compound  space group  case  theory  remark  result  lab value
Cr3Fe  Cmcm  -0.8% isotropic strain within the (001) plane  DFT-PBEsol  doubtful: the cells may be in different spin or electronic states, so their differences needn't come from the stated change  density of states within about 0.2 eV of the Fermi level 1.153 states/eV per atom  -
MoTe2  C2/m  -  DFT (LDA)  -  volume 25.1 Å³ per atom  MoTe2 (P63/mmc): volume = 24.96 Å³/atom (diffraction)
CsKP3  Fmmm  -  DFT (r2SCAN)  -  hole mass (harmonic mean over directions) 0.699 m_e  -
C18H16N4O2  P-1  at 2 gigapascals  HSE06+D3(BJ)  -  volume 8.0 Å³ per atom  C18H16N4O2 (P-1) at ambient pressure: volume = 9.82 Å³/atom (293 K, diffraction)
InSc2CSn  P4/mmm  -  hybrid DFT (HSE06)  -  density of states within about 0.2 eV of the Fermi level 0.279 states/eV per atom  -
BeCu2PbSe4  Aem2  -  MACE-MPA-0 (machine-learned potential)  -  formation energy -0.34 eV per atom  -
Li2NbVTe4  P-6m2  -  DFT (r2SCAN)  -  elastic constant C33 79.04 GPa; elastic constant C44 32.23 GPa; Poisson's ratio (Hill average) 0.228; longitudinal speed of sound in a polycrystal 3.990 km/s; transverse speed of sound in a polycrystal 2.368 km/s; elastic Debye temperature 277.0 K  -
Mg3Hg4Se7  R3m  43% unlike-species pairs, R3m ordering  DFT (r2SCAN)  -  volume 28.1 Å³ per atom  -